First-principles data

Within DFT-r2SCAN, defect chalcopyrite manganese selenogallate (-2.4% equibiaxial strain in (001)) is found to have a net magnetic moment μ of 0.71 Bohr magnetons per atom.
Within DFT-r2SCAN, Bi4AsPSe3S (Cm, #8) is found to have an average nearest-neighbor distance for arsenic atoms of 2.318 Å and an average nearest-neighbor distance for phosphorus atoms of 2.318 Å.
Within rev-vdW-DF2, Pt4CrHf (Pmmm, #47) (remark: not the ground state; doubtful: it includes the strain energy of another functional's geometry) is found to have a heat of formation of -0.56 eV per atom.
IrGe2 (I4/mcm, #140) was studied in DFT-PBEsol, where its polycrystalline shear wave velocity equals 2.305 km s⁻¹ and its Debye temperature (elastic) equals 307.6 K.
Ge2Bi2S5 (P-3m1) was studied in BEEF-vdW, where its lowest Γ-point phonon frequency excluding acoustic modes (imaginary reported as negative) equals -106.6 cm^-1.
Within DFT-PBEsol, magnesium monosulfide (P42/mnm, #136) is found to have a mean phonon thermal conductivity κph at a temperature of 300 K of 14.36 W/m·K, a lattice thermal conductivity κ⊥ (normal to c) at room temperature of 12.96 W/m·K, a c-axis phonon thermal conductivity κph at room temperature of 17.17 W/m·K and an isotopically pure lattice thermal conductivity κ_pure at room temperature, averaged over x, y and z of 14.74 W/m·K.
Within DFT-HSE06, ReO3-type tungstia is found to have a calculated band gap of 1.73 eV. As measured, WO3 (γ, monoclinic I) has a band gap of 2.6 eV (298 K).
ilmenite-type ZnSnO3 (R-3) was studied in optB88-vdW, where its atomic volume equals 12.0 Å³ per atom.
Within MACE-MPA-0 (machine-learned potential), CsRbCd2Bi2 (P4mm) (on the lattice of CsRbMg2Bi2) (remark: without LO-TO splitting) is found to have a top zone-centre optical mode of 104 cm^-1.
Within vdW-DF-cx, ordered Sc0.75Al0.25N (I4/mmm, #139) (+1% equibiaxial strain in (001)) is found to have an atomic volume of 10.8 Å³ per atom.
Within DFT-r2SCAN, Rb2CsBr3F6 (C2/m, #12) is found to have an atomic volume of 28.3 Å³ per atom.
Sr5BaSSe3Te2 (Cm, #8) (-2.4% [100] uniaxial strain, lateral dimensions fixed) was studied in DFT-r2SCAN, where its strain-induced change in total energy equals 5.772 meV/atom and its applied uniaxial stress (σ > 0 for tension) equals -2.412 GPa.
RuIn2 (Fddd) (at 3 GPa) was studied in DFT-PBEsol, where its calculated band gap equals 0.00 eV.
PtSe2I6 (P-1) (on the lattice of PtSe2Br6) was studied in rVV10, where its calculated band gap equals 0.50 eV.
Cd2Zn3SSe4 (R3m) was studied in TASK, where its calculated lowest direct bandgap equals 2.304 eV.
Within DFT-r2SCAN, SrLaAgIn (F-43m) is found to have a heat of formation of -0.42 eV per atom.
Within SevenNet-l3i5+D3(BJ) (machine-learned potential), TiBaAs2O8 (C2/m, #12) is found to have an atomic volume of 15.0 Å³ per atom.
Within DFT-PBEsol, ZrTiY (P3m1, #156) is found to have an elastic tensor component C13 of 38.79 GPa, an elastic tensor component C33 of 132.1 GPa, an elastic tensor component C44 of 22.18 GPa, a direction-averaged Drude plasma frequency of 3.933 eV, a Drude plasma frequency for light polarized in the basal plane of 4.120 eV and a Drude plasma energy ħω_p along the c axis of 3.530 eV.
Within r2SCAN+D3(BJ), Al3Ga3P2As4 (P3m1, #156) is found to have a direction-averaged hole mass mh (harmonic mean) of 0.249 mₑ.
SnHfSe2Te2 (C2/m, #12) was studied in DFT-PBEsol, where its lowest Γ-point phonon frequency excluding acoustic modes (imaginary reported as negative) equals 31.67 cm^-1.
Within B1WC, GaAl2Sb3 (Pmn21) is found to have a calculated band gap of 1.66 eV.
Within DFT-r2SCAN, In6NP2As3 (P3m1, #156) (+1% equibiaxial strain in (0001)) is found to have a strain-induced change in total energy of 2.053 meV/atom and an average of the two in-plane principal stresses (tension taken as positive) of 1.283 GPa.
dilithium peroxide (P-6m2, #187) ([0001]–[11-20] shear strain: +1.5%) was studied in DFT-r2SCAN, where its strain-induced change in total energy equals 0.068 meV/atom and its shear stress σs equals 0.129 GPa.
Within DFT-HSE06, Ir3Zr2Mg (P4/mmm, #123) is found to have a calculated band gap of 0.00 eV.
Within DFT-PBEsol, MnCoScGe2 (F222, #22) is found to have a mean density of states in a window of roughly ±0.4 eV centred on EF of 0.813 states/eV per atom, an electron spin polarization in an energy window around EF of -23.05 %, a highest zone-center phonon frequency of the computed cell of 331.7 cm^-1 and a max. atomic spin moment ms of 2.349 μB.
Within N12, pyrite-type SiN2 is found to have a static dielectric constant ε0 of 11.1.
Within DFT-r2SCAN, Ga4NAs2P (I-42m, #121) is found to have a ρ of 5.247 g/cm^3, an average nearest-neighbour interatomic distance of 2.162 Å, a unit-cell edge length a of 5.328 Å, a cell parameter along the c axis of 10.56 Å and a ⟨d⟩ from the P site to its 4 NNs of 2.424 Å.
Au2Nb (P6/mmm, #191) was studied in BEEF-vdW, where its atomic volume equals 17.9 Å³ per atom. As measured, Au2Nb (P6/mmm) has a volume of 16.69 Å³/atom (diffraction).
Within DFT-PBEsol, Pb3S2Se (C2/c, #15) (-1.6% equibiaxial strain in (001)) (remark: without LO-TO splitting) is found to have a top zone-centre optical mode of 213 cm^-1.
Within PET-OMat-S (machine-learned potential), HfZnN2 (I-42d, #122) is found to have a lowest Γ-point phonon frequency excluding acoustic modes (imaginary reported as negative) of 128.7 cm^-1, a mean phonon thermal conductivity κph at a temperature of 300 K of 17.23 W/m·K, a lattice thermal conductivity κ⊥ (normal to c) at room temperature of 16.46 W/m·K, a c-axis phonon thermal conductivity κph at room temperature of 18.76 W/m·K and an isotopically pure lattice thermal conductivity κ_pure at room temperature, averaged over x, y and z of 18.05 W/m·K.
Within DFT-r2SCAN, Cu3Ag2Pt (P-6m2, #187) is found to have a heat of formation of 0.05 eV per atom.
Within r2SCAN+D3(BJ), Te4Sb3AsBr4 (Cm, #8) is found to have a lowest Γ-point phonon frequency excluding acoustic modes (imaginary reported as negative) of 35.44 cm^-1.